Simulation summary

HSE06@PBE gives Ge$_2$BiSbS$_5$ (space group Cm, monoclinic) (-1.5% axial strain in the [001] direction) a calculated VBM–CBM gap of 0.6 eV.

DFT-PBE predicts that the sodium antimonide NaSb (space group P6$_3$/mmc, hexagonal) (from an initial WZ structure) has a formation energy per atom of 0.3 eV/atom. Experimentally, NaSb (P21/c) has a formation enthalpy of -66.2 kJ/mol (at 298 K).